(100)-oriented Al5 As1 P4 surface [#82], 4.4 Å film by GGA-PBEsol → E_vac − E_CBM 5.0 eV
Mo1 O10 V2 W1 [#81] by GGA-PBE (remark: doubtful: it includes the strain energy of another functional's geometry) → E_f -2.2 eV/atom
(11-20)-oriented Ga1 In2 P3 surface [#156], 4.1 Å film by GGA-PBEsol → surface energy σ 0.6 J/m^2
Ge1 Li4 O6 Si1 [#8] by GGA-PBEsol → V/N 10 Å³/atom
HfTiO4 (hafnium titanate) [#119], (100)-oriented surface, 3.9 Å film by GGA-PBEsol → calculated Eg 3.7 eV; vs observed: HfTiO4 (orthorhombic, Pbcn): optical gap 3.42 eV (nanostructure, nanocrystalline sputtered film, allowed indirect transition, optical transmission)
Hf2Zr3N5 [C2/m], neutral N vacancy (next to 6 Hf), 30-atom cell, from the pure elements by PET-OMAD-S (machine-learned potential) → defect formation enthalpy ΔHf 3.5 eV
Pt2 S1 Te1, Vac_Te^0 in a sheet, 36-atom cell, from the pure elements by PET-OMAD-S (machine-learned potential) → defect formation enthalpy ΔHf 1.1 eV
(110)-oriented Ag1 Ti1 surface [#129], 6.0 Å film by WC → calculated Eg 0.0 eV
cinnabar (HgS) [P3221], (10-10) surface, 11.9 Å film by DFT-LDA (remark: doubtful: it includes the strain energy of another functional's geometry) → surface energy σ 0.6 J/m^2
Ga1 In1 Se2 [#31], 2D form, 2 layers by HSE06@PBE → E_vac − E_CBM 4.1 eV
sphalerite (zinc monosulfide) by Stillinger-Weber (force field) → V/N 20 Å³/atom; vs observed: volume 20.51 Å³/atom (diffraction)
Al2 As1 P1 [#160] by r²SCAN → a-axis lattice constant 3.940 Å, cell length c 19.31 Å
As5 Ga6 Sb1 [#1], As_i^0, 24-atom cell, from the pure elements by GGA-PBEsol (remark: doubtful) → defect formation enthalpy ΔHf 2.4 eV
Sb3 Sc1 Y2 [#71] by GGA-PBE → ρ 5.720 g cm⁻³, average nearest-neighbor distance ⟨dNN⟩ 3.019 Å, a-axis lattice constant 4.315 Å, lattice parameter b 6.123 Å, cell length c 12.92 Å, average distance from Y to its 6 nearest neighbors 3.079 Å
SiGe₅N₈ [Pm], Ce dopant on a Ge site (site 3 of 5), 20% Ce by r²SCAN → a-axis lattice constant 8.217 Å, lattice parameter b 3.072 Å, cell length c 8.315 Å, mean distance between the dopant and its 4 nearest neighbours 2.233 Å, change in cell volume per atom 6.836 %
Mo1 S8 Ta1 W2 [#187] by vdW-DF2 → near-Fermi-level density of states (DOS, window half-width ≈ 0.4 eV) 0.177 states/eV per atom